First-principles data

NiLa2Si3 (P-6m2) by DFT (LDA) -> volume 20 Å³/atom
cubic ZrSrO3 (Pm-3m) by SevenNet-0 (machine-learned potential) -> volume 15 Å³/atom; vs measured: ZrSrO3 (Pnma): volume 13.79 Å³/atom (diffraction)
YLuHf4Zr2 (Pmm2) by DFT-PBEsol -> volume 23 Å³/atom
Ge2ZrTiO8 (C222) by DFT-PBEsol -> volume 12 Å³/atom
ordered Cd0.5Hg0.5S (P3m1) by SevenNet-l3i5 (machine-learned potential) -> volume 27 Å³/atom
GaAlN2 (R3m) by DFT (LDA) -> volume 11 Å³/atom
YB12 (Fm-3m) by PET-OMAD-S (machine-learned potential) -> volume 8 Å³/atom; vs measured: volume 8.11 Å³/atom (diffraction)
rock-salt BaS (Fm-3m) by PBEsol+D3 -> volume 31 Å³/atom; vs measured: volume 32.58 Å³/atom (diffraction)